Compound, Space group, System, lab value, Functional, Bulk modulus [GPa]
MgSn₃O₄ (magnesium tin oxide), Cm, -, -, r²SCAN+rVV10, 42
Ti-Ru-Cu compound TiRu₂Cu, P4/mmm, -, -, PET-MAD-S 1.6 (machine-learned potential), 191
β-Mg3As2, P-3m1, -, -, SevenNet-0 (machine-learned potential), 52
NiPdGe (nickel palladium germanide), P6̄2m, -, -, SevenNet-l3i5 (machine-learned potential), 154
Sr2PdAu3Ge4, I212121, -, -, PET-OMat-S (machine-learned potential), 67
WZ indium phosphide, -, -, InP (F-43m): bulk modulus = 71 GPa (from measured elastic constants), r²SCAN, 68
Ta-Au-Pd compound Ta₆AuPd, Pm3̄, -, -, EAM (force field), 177
ordered AlP₀.₅As₀.₅, Pmn2₁, -, -, PET-OMat-S+D3(BJ) (machine-learned potential), 81
CaInAs, P3m1, -, -, SevenNet-0+D3(BJ) (machine-learned potential), 49
NaCsGeF₆, F4̄3m, -, -, PBEsol, 29
Cs₂NiF₆ (cesium hexafluoronickelate(IV)), Fm3̄m, -, -, PBE, 16
Sc₂PbTe₄ (scandium lead telluride), Pnma, -, -, PET-OMAD-S (machine-learned potential), 42
Ti4Si3Ge, P2/m, -, -, PET-OMat-S (machine-learned potential), 122
ZnTe, P6422, -, "ZnTe (zincblende, F-43m): bulk modulus = 52.8 GPa (low-temperature limit)", PBEsol, 57
zinc-blende gallium antimonide, F4̄3m, -, bulk modulus = 56.3 GPa (zincblende), LDA, 56
ordered CdS₀.₂Se₀.₆Te₀.₂, Imm2, -, -, PET-OMat-S (machine-learned potential), 44
InGa₂PAs₂, P3m1, -, -, SevenNet-l3i5 (machine-learned potential), 57
Cs2AuSbI6, P4/mmm, -, -, MACE-MPA-0 (machine-learned potential), 16
Ta-Co compound TaCo₇, P4/mmm, -, -, PET-OMat-S (machine-learned potential), 190
B1 yttrium bismuthide, -, -, -, optB86b-vdW, 58
PbSi₅ (lead silicide), P2/m, -, -, PET-OMAD-S (machine-learned potential), 71
Ta₂Nb₃VN₆ (tantalum niobium vanadium nitride), P3m1, -, -, PET-MAD-S 1.6 (machine-learned potential), 291
rhombohedral graphite (C), R-3m, started as R-3m (form 2), "C (diamond, Fd-3m): bulk modulus = 442 GPa", GFN1-xTB (tight binding), 181
Pb₂Cd₂SnSe₅ (lead cadmium tin selenide), R3m, -, -, PET-OMAD-S (machine-learned potential), 55